YSb2O4Cl [P4/mmm] by HSE -> theoretical VBM–CBM gap 1.64 eV
Hf2SnCa3O9 [P4/mmm], at a pressure of 1.5 GPa by TPSS -> electron band mass 0.39 m_e
Cd3HgTe4 [Fmm2], +1.5% uniaxial strain along [110] by r²SCAN -> harmonic mean of the directional hole effective masses 0.167 m_e
AlPtSr2 [R3m], (0001)-plane biaxial strain: -1.2% by PET-OMat-S (machine-learned potential) -> energy difference ΔE with respect to the unstrained lattice 5.352 meV atom⁻¹, mean in-plane stress σ∥ (positive = tensile) -1.129 GPa
spinel Ga2CdO4 [Fd-3m], at a pressure of 4 GPa by r²SCAN -> theoretical VBM–CBM gap 2.42 eV [experiment: Ga2CdO4 (Fd-3m) at ambient pressure: band gap 3.5 eV (powder, diffuse reflectance)]
PdBa2S [Imma] by HSE -> calculated density 5.073 g/cm³, average nearest-neighbor distance ⟨dNN⟩ 3.212 Å, length of lattice vector a 9.117 Å, b lattice parameter 12.93 Å, unit-cell parameter c 9.174 Å
Ti2RuO6 [P312], +1.5% (0001) biaxial strain, out-of-plane dimension fixed by r²SCAN -> density of states within about 0.2 eV of the Fermi energy 0.311 states/eV per atom, spin polarization near the Fermi level -99.94 %, maximum local spin moment 1.386 μ_B, energy difference ΔE with respect to the unstrained lattice 7.552 meV atom⁻¹, mean in-plane stress σ∥ (positive = tensile) 8.052 GPa
CSe2 [Cmce], at a pressure of 4 GPa by evGW0@r2SCAN -> theoretical smallest direct gap 2.696 eV
antifluorite Rb2O, at a pressure of 0.5 GPa by evGW@r2SCAN -> theoretical smallest direct gap 4.359 eV
In2Al3PAs4 [Imm2] by r2SCAN+D3(BJ) (remark: doubtful: it includes the strain energy of another functional's geometry) -> formation energy from the elements -0.50 eV per atom
CuNaH2S2 [Pm] by PBE0 -> theoretical smallest direct gap 3.689 eV
C4H6N4O3S2 [P-1], at a pressure of 1 GPa by HSE06+D3 -> atomic volume 10.1 A^3/atom [experiment: C4H6N4O3S2 (P-1) at ambient pressure: volume 10.81 Å³/atom (100 K, diffraction)]